Simulation summary

Crystal & Space group & Case & Theory & Remark & Result & experiment \\
\hline
beryllium diphosphide & C2/c, no. 15 & (001) surface, film 11.2 angstroms in thickness & DFT (PBEsol) & - & ionization potential (IP) 4.44 eV & - \\
Zr2Fe8Si3Ge & Amm2 & - & rVV10 & doubtful: it includes the strain energy of another functional's geometry & E_mix (ref. ZrFe4Si2 and ZrFe4Ge2, both P42/mnm) 1.390 meV atom⁻¹ & - \\
MnAl & Pm-3m & Rh substituting for Al, 1 in 16 & r2SCAN meta-GGA & - & unit-cell edge length a 3.037 Å; mean dopant-site bond length (CN = 8) 2.672 Å; relative change in volume per atom 0.586 % & - \\
CsNaZnS2 & C2/c, no. 15 & - & SOGGA & - & volume per atom 25.4 A^3/atom & - \\
WTiMo2S8 & P3m1, no. 156 & niobium substituting for molybdenum (site 1 of 2), 1 out of 6 & r²SCAN+D3(BJ) & - & electronic density of states near the Fermi level (within about 0.4 eV) 0.214 states/eV per atom & - \\
Ni2Cu & C2/c, no. 15 & - & DFT (PBEsol) & - & unit-cell edge length a 7.403 Å; length of lattice vector b 4.279 Å; c 4.708 Å; crystallographic density Dx 9.378 g/cm3; mean distance to the closest neighbouring atom 2.453 Å; lattice parameter β (conventional cell) 120.8 ° & - \\
V5S8 & C2/m & - & DFT (PBEsol) & - & unit-cell edge length a 11.11 Å; length of lattice vector b 6.514 Å; c 7.740 Å; lattice parameter β (conventional cell) 134.0 ° & b = 6.65 Å (powder X-ray diffraction, on the paper's own axes) \\
cubic zinc sulfide & - & gold substituting for zinc, doped with 3.7% gold & DFT (PBEsol) & doubtful & total magnetic moment per cell 0.244 μB; largest on-site spin moment 0.055 μB & - \\
antiperovskite La3AlN & Pm-3m, no. 221 & germanium substituting for aluminum, 1 out of 8 & optB88-vdW & - & electronic density of states near the Fermi level (within about 0.4 eV) 0.585 states/eV per atom & - \\
Pd2CoCuIn8 & I4/mmm, no. 139 & - & HSE06 hybrid DFT & - & computed energy band gap 0.00 eV & - \\
Li2MgNi3H9 & P-3m1, no. 164 & - & LAK & - & electronic density of states near the Fermi level (within about 0.4 eV) 0.136 states/eV per atom & - \\
Fe4Pt4Ni5 & I4/m, no. 87 & - & DFT (PBEsol) & - & magnetization M 1.26 μ_B/atom & - \\
HfVO4 & - & (001) film, approximately 10 Å in thickness, {110}-oriented in the parent tetragonal frame, selenium in place of the outermost oxygen & HISS & doubtful: the k-mesh, or the interpolation on it, may be too coarse & magnetization M 0.21 μ_B/atom & - \\
GaSe2 & P-1, no. 2 & sheet, 4-layer-thick film & HSE06+D3 & - & CBM effective mass 0.29 m_0 & - \\
Ni3AuZn2 & P4/mmm, no. 123 & (110) surface, film 7.9 angstroms in thickness & r2SCAN meta-GGA & - & mean distance to the closest neighbouring atom 2.457 Å; film thickness measured between the outermost atomic centers 6.410 Å; shortest interatomic distance 2.379 Å & - \\
TaSe2 & P-6m2 & Pt substituting for Ta (site 3 of 3), 25% Pt & HSE06+D3(BJ) & - & electronic density of states near the Fermi level (within about 0.4 eV) 0.452 states/eV per atom & - \\
YBiO4 & P2/c & (001) surface, 8.2 Å film & r2SCAN meta-GGA & - & EA 5.95 eV & - \\
yttrium hexaboride & Pm-3m, no. 221 & titanium substituting for yttrium, 1 out of 8 & r2SCAN meta-GGA & - & electronic density of states near the Fermi level (within about 0.4 eV) 0.134 states/eV per atom & - \\
Fe6BGe2 & P-62m, no. 189 & neutral iron antisite on the germanium site, cell size N_atoms = 27 & HSE06 hybrid DFT & - & electronic density of states near the Fermi level (within about 0.4 eV) 0.298 states/eV per atom; spin polarization near the Fermi level -50.94 %; total magnetic moment per cell 48.29 μB; largest on-site spin moment 3.025 μB & - \\
Pt5Au4 & I4/mmm, no. 139 & neutral platinum antisite on the gold site, supercell of 27 atoms, under platinum-rich conditions & DFT (PBEsol) & - & energy of formation 0.19 eV & - \\
La2CuZn4Ga3 & C222, no. 21 & silver substituting for zinc (site 3 of 3), 1 out of 12 & HSE06 hybrid DFT & - & substitutional energy 0.32 eV & - \\
Ga4PAs3 & P3m1 & neutral P-on-Ga antisite (site 6 of 8), 48-atom cell, from the pure elements & PET-OMat-S (machine-learned potential) & - & energy of formation 2.30 eV & - \\
Ta2VMo3 & P4/mmm & (101) surface, 6.0 Å film & HSE06 hybrid DFT & doubtful: it includes the strain energy of another functional's geometry & surface energy 3.36 J/m² & - \\
potassium hydrosulfide & Cmcm, no. 63 & arsenic substituting for sulfur, 1 out of 8 & HSE06 hybrid DFT & - & substitutional energy 2.62 eV & - \\